Computed values

r2SCAN+rVV10 predicts that TiCu4 (space group I4/m) has a formation energy of -0.09 eV/atom. In the lab, TiCu4 (Pnma) shows a formation enthalpy of -27.65 kJ/mol (calorimetry).
HSE06 predicts that RuCu2Ti (space group F-43m) (remark: without LO-TO splitting) has a highest zone-center phonon frequency of 233 cm-1.
r2SCAN gives TiNb$_{2}$WN$_{4}$ (space group No. 156) (remark: doubtful) a resistivity from phonons at 300 K (in the basal plane) of 53.05 μΩ cm, a resistivity from phonons at 300 K (along c) of 763.4 μΩ cm, an electron-phonon coupling constant λ of 0.404 and an electrons' mean free path at 300 K of 6.546 nm.
MS1 gives ordered TiS$_{1.25}$Te$_{0.75}$ (space group No. 156) (+2.4% uniaxial strain along [11-20], other dimensions held) a density of states within about 0.4 eV of the Fermi level of 0.452 states/eV per atom.
PBEsol predicts that Mg$_{4}$AsPN$_{6}$ (space group No. 8) has a longitudinal speed of sound in a polycrystal of 8.437 km/s, a transverse speed of sound in a polycrystal of 4.685 km/s and an elastic Debye temperature of 689.5 K.
BEEF-vdW gives In2GaP2As (space group I-4m2) (+3% biaxial strain in the (001) plane, other dimensions held) an energy relative to the unstrained cell of 16.66 meV/atom and a mean in-plane stress, positive in tension of 3.271 GPa.
HSE12s predicts that CdLa$_{3}$O (space group No. 221) (+2% uniaxial strain along [110], other dimensions held) (remark: without LO-TO splitting) has a highest zone-center phonon frequency of 330 cm-1.
PBEsol gives Ag2CuTaTe4 (space group P-42m, no. 111) (at 1.5 GPa) a volume of 27.6 Å³/atom.